DFT results

| Formula | Space group | System | Functional | Result | experiment |
|---|---|---|---|---|---|
| Rb3CrO4 | I-42m | - | HSE06 hybrid DFT | largest atomic spin magnetic moment 0.957 μ_B | - |
| rhombohedral TlUF₆ | R3̄ | - | r2SCAN meta-GGA | largest atomic spin magnetic moment 0.875 μ_B | - |
| monoclinic LiCrO₂ | C2/m | - | HSE06 hybrid DFT | largest atomic spin magnetic moment 2.818 μ_B | LiCrO2 (R-3m): ordered moment = 2.68 μB (for Cr, neutron diffraction) |
| tetragonal Tl₂MnSnTe₄ | I4̄2m | -2% biaxial strain in the (001) plane | PBEsol+SOC | largest atomic spin magnetic moment 4.168 μ_B; magnitude of the largest atomic orbital magnetic moment 0.037 μ_B | - |